- NiPd₅Ge₃ (space group Amm2, No. 38), uniaxial strain ε = +3.6% along [010]: MACE-MPA-0 (machine-learned potential) volume 15.0 Å³ per atom
- Be₅CdSe₆ (space group P3m1, No. 156): PET-OMAD-S (machine-learned potential) volume 18.5 Å³ per atom
- β-GaN: GGA-PBE volume 11.8 Å³ per atom [observed: GaN (P63mc): volume = 11.52 Å³/atom (diffraction)]
- TiSrO₃ (space group Amm2, No. 38), uniaxial strain ε = +3% along [001]: DFT-LDA volume 11.7 Å³ per atom [observed: unstrained TiSrO3 (Pm-3m): volume = 11.85 Å³/atom (diffraction)]
- Hf2Si3C4Ge (space group R3m): rev-vdW-DF2 volume 13.7 Å³ per atom
- Ge₃C₅ (space group Cm, No. 8): GFN1-xTB (tight binding) volume 13.5 Å³ per atom
- cubic PbRbBr₃: GGA-PBEsol volume 40.4 Å³ per atom
- In₂NbTaSe₄ (space group P6̄m2, No. 187): GGA-PBEsol volume 23.0 Å³ per atom
- Co₃Ti₃Ge₂Si (space group P6̄, No. 174), +2% isotropic strain within the (0001) plane: SevenNet-0 (machine-learned potential) volume 13.7 Å³ per atom
- Li2BiAsF12 (space group P-1), -0.8% biaxial strain in the (001) plane: GGA-PBE volume 14.1 Å³ per atom
- Zr₄SSe₆Te (space group P3m1, No. 156), +0.5% isotropic strain within the (0001) plane: PBE+D3(BJ) volume 24.7 Å³ per atom
- MoNbN₂ (space group P6̄m2, No. 187), under 5 GPa: MACE-MPA-0 (machine-learned potential) volume 10.4 Å³ per atom
- ScGeSbTe₄ (space group I4̄m2, No. 119): RPBE volume 32.1 Å³ per atom
- Ni₃Pd₄ (space group R3̄m, No. 166), +2% isotropic strain within the (0001) plane: GGA-PBEsol volume 13.3 Å³ per atom
- ZrIn₂PbO₆ (space group R32, No. 155), under 3 GPa: r²SCAN volume 13.3 Å³ per atom
- Sn₂BiNaO₆ (space group P4mm, No. 99), under 1.5 GPa: GGA-PBE volume 13.8 Å³ per atom
- O3-CoNaO₂: GGA-PBEsol volume 9.3 Å³ per atom
- rock-salt SnSb (space group Fm3̄m, No. 225): PET-OMAD-S (machine-learned potential) volume 28.1 Å³ per atom [observed: volume = 28.79 Å³/atom (diffraction)]
- hcp Ru (space group P63/mmc), +2.25% biaxial strain in the (0001) plane: r²SCAN volume 14.0 Å³ per atom [observed: unstrained Ru (P63/mmc): volume = 13.55 Å³/atom (diffraction)]
- ZnCdSe₂ (space group Cm, No. 8), -1.6% isotropic strain within the (001) plane: GGA-PBEsol volume 24.8 Å³ per atom
- AuLi₂P (space group P6₃/mmc, No. 194), +1.2% isotropic strain within the (0001) plane: GGA-PBEsol volume 15.3 Å³ per atom
- delta-WN: LAK volume 10.3 Å³ per atom [observed: volume = 10.23 Å³/atom (diffraction)]
- WTa₄N₄Cl₄ (space group P3m1, No. 156): rev-vdW-DF2 volume 17.3 Å³ per atom
- Zn₂Cd₃S₃Se₂ (space group Cm, No. 8): PET-MAD-S 1.6 (machine-learned potential) volume 24.1 Å³ per atom
- CuNiCo (space group Imm2, No. 44), +3% isotropic strain within the (100) plane: EAM (force field) volume 11.7 Å³ per atom
- Te (space group Pm-3m), -3.6% biaxial strain in the (001) plane: GGA-PBEsol volume 29.9 Å³ per atom [observed: unstrained Te (P3121): volume = 33.99 Å³/atom (diffraction)]
- RhFe₆Dy₄Ge₆ (space group Im3̄m, No. 229): GGA-PBE volume 16.3 Å³ per atom
- TaHfC₂ (space group R3̄m, No. 166): GGA-PBE volume 11.9 Å³ per atom
- CuRu₂ (space group Fm3̄m, No. 225): GGA-PBE volume 15.1 Å³ per atom
- IrLiCs₂C₆N₆ (space group Fm3̄m, No. 225): DFT-LDA volume 17.9 Å³ per atom [observed: volume = 19.25 Å³/atom (diffraction)]
- TaNbC2 (space group P4/mmm): GGA-PBEsol volume 11.0 Å³ per atom
- Al₂CoRh (space group C2/m, No. 12): GGA-PBEsol (remark: not the ground state) volume 12.9 Å³ per atom